Computed values

Mg2AlNbO6 (space group Fm-3m, cubic)
functional: r2SCAN+rVV10
formation energy: -2.68 eV per atom

TiSb2Rh9 (space group P-3m1)
functional: optB86b-vdW
remark: doubtful: it includes the strain energy of another functional's geometry
formation energy: -0.36 eV per atom

AuAg2Sn (space group P3m1, trigonal)
functional: DFT (LDA)
remark: doubtful: it includes the strain energy of another functional's geometry
formation energy: 0.08 eV per atom

MgPb2SSe2 (space group P-3m1, trigonal)
functional: MS2
remark: doubtful: it includes the strain energy of another functional's geometry
formation energy: -0.77 eV per atom

In2Al2As3N (space group Amm2, orthorhombic)
functional: DFT-PBEsol
formation energy: -0.23 eV per atom

Pb4HgSTe4 (space group R-3m, rhombohedral)
functional: DFT-r2SCAN
formation energy: -0.42 eV per atom

MgPbCdCuTe4 (space group P2/m, monoclinic)
functional: MACE-MPA-0 (machine-learned potential)
formation energy: -0.30 eV per atom

Cs3KAu2P2 (space group Pm, monoclinic)
functional: DFT-PBEsol
formation energy: -0.46 eV per atom

LiAgB2Se4 (space group I-4, tetragonal)
functional: DFT-HSE06
formation energy: -0.40 eV per atom

TiCu2 (space group Cmcm, orthorhombic)
functional: DFT-PBEsol
formation energy: -0.13 eV per atom

PdSn2 (space group Pnnm, orthorhombic)
functional: optB88-vdW
formation energy: -0.33 eV per atom
experiment: PdSn2 (I41/acd): formation enthalpy -150 kJ/mol, or -0.518 eV per atom (at 300 K, by direct drop calorimetry)

Fe7Al2 (space group P-3m1, trigonal)
functional: DFT-HSE06
formation energy: -0.14 eV per atom